Calculated properties

r²SCAN predicts that Mo3C [Pnma] has a ρ of 9.690 g/cm^3, an average distance from each atom to its closest neighbor of 2.180 Å, an a-axis lattice constant of 5.582 Å, a lattice parameter b of 7.418 Å, a c of 4.964 Å and an average Mo-site bond length (2 nearest neighbors) of 2.207 Å.

r²SCAN predicts that aluminum orthoniobate [P-4m2] has a volume per atom of 9.8 Å^3/atom.

r²SCAN+rVV10 predicts that CdI2-type FeBr2 [P-3m1] (+1% uniaxial strain along [11-20]) has a DOS within ~0.2 eV of E_F of 0.827 states/eV per atom, a mean Fermi speed of 1.554 10⁵ m/s, a DOS spin polarization near E_F of -100 % and a maximum site-projected spin moment of 3.579 μB. In the lab, unstrained FeBr2 (P-3m1) shows an ordered moment of 4.2 μB (for Fe, 4.2 K).

PBE predicts that Na6NP [P-6m2] has a ΔE_f of 0.02 eV atom⁻¹.

MACE-MPA-0 (machine-learned potential) predicts that Mg3CdZn2O6 [Cm] (+1.2% (001) biaxial strain) has an energy relative to the unstrained structure of 1.917 meV per atom and an average in-plane normal stress (+ tensile, − compressive) of 1.939 GPa.

r²SCAN+rVV10 predicts that ZrMoN2 [R-3m] has a DOS within ~0.2 eV of E_F of 0.508 states/eV per atom and a mean Fermi speed of 4.934 10⁵ m/s.

LDA predicts that beta-mercury(II) sulfide [F-43m] has a volume per atom of 24.8 Å^3/atom. As measured, it has a volume of 25.05 Å³/atom (diffraction).

PBE gives FeTeSe [Pmn21] (-1% biaxial strain in the (001) plane) an a-axis lattice constant of 3.721 Å, a lattice parameter b of 4.971 Å, a c of 6.048 Å, a ρ of 7.788 g/cm^3, an average distance from each atom to its closest neighbor of 2.447 Å and a shortest bond length from Se to its first coordination sphere of 2.423 Å.

SevenNet-l3i5 (machine-learned potential) predicts that Ta2Se5 [Cmmm] has a volume per atom of 28.8 Å^3/atom.

PBE0@PBE gives M'-type yttrium orthotantalate a computed band gap E_g of 6.65 eV. Experiment gives YTaO4 (P2/c) an optical gap of 5.1 eV (at an unstated temperature, from absorption and luminescence, on a powder).

PBE predicts that Co3NiSi4 [R3] (+2% (11-20) biaxial strain) has a DOS within ~0.2 eV of E_F of 0.408 states/eV per atom.

LDA predicts that Cu2STe [Cm] has a DOS within ~0.4 eV of E_F of 0.719 states/eV per atom.